crystal	space group	system	experiment	functional	theoretical minimum direct band gap [eV]
C9H4Cl3IO	P-1	at 6 GPa	-	MN15	5.801
monoclinic TaBiBa2O6	-	under uniaxial strain of -4.5% in the [010] direction	TaBiBa2O6 (R-3): band gap = 3.2 eV (film, 40 nm, optical absorption)	TASK	3.120
La2TaNbO8	Pnc2	at 12 GPa	-	PBE0@PBE	7.055
W2N3Cl3	Pm, No. 6	-	-	rev-vdW-DF2	1.065